Computed values

[PET-MAD-S 1.6+D3(BJ) (machine-learned potential)] gamma-InSe (R3m): volume = 29 Å³ per atom
[GGA-PBE] MoTi (Pm-3m, #221): volume = 16 Å³ per atom
[r²SCAN] AlNaCs2F6 (Fm-3m, #225): volume = 16 Å³ per atom [observed: AlNaCs2F6 (R-3m): volume 16.42 Å³/atom (diffraction)]
[PET-OMat-S (machine-learned potential)] Ta3ZrC4 (Pmmm, #47): volume = 12 Å³ per atom
[GGA-PBE] MoTaN2 (P-3m1, #164): volume = 11 Å³ per atom
[GGA-PBE] ordered Sc0.5In0.5N (P4/mmm, #123): volume = 12 Å³ per atom
[GFN1-xTB (tight binding)] ordered Ga0.25Al0.75P (Cm, #8): volume = 22 Å³ per atom
[r²SCAN] Ir3Ge7 (Im-3m, #229), uniaxial strain ∥ [001]: +0.5%: volume = 17 Å³ per atom
[GGA-PBE] TiMoS4 (Cmmm, #65): volume = 19 Å³ per atom
[PET-OMat-S (machine-learned potential)] TiO2 (P3221): volume = 20 Å³ per atom [observed: TiO2 (P42/mnm): volume 10.41 Å³/atom (diffraction)]
[GGA-PBEsol] ordered Sn0.25Si0.75C (R3m, #160): volume = 13 Å³ per atom
[EAM (force field)] Al4Ag (P-6m2, #187), biaxial ε∥ = +1%, (11-20) plane (remark: doubtful: it relaxed to a cell whose proportions differ from the given one's by over 8%): volume = 17 Å³ per atom
[GGA-PBEsol] Co2KAs2 (I4/mmm, #139): volume = 19 Å³ per atom
[optB88-vdW] hexagonal SnTi3: volume = 18 Å³ per atom
[PET-OMAD-S (machine-learned potential)] Cd5SSe4 (I-4m2): volume = 27 Å³ per atom
[RPBE+D3] Ga4TeSe2S (P3m1), -2.4% biaxial strain in the (0001) plane: volume = 25 Å³ per atom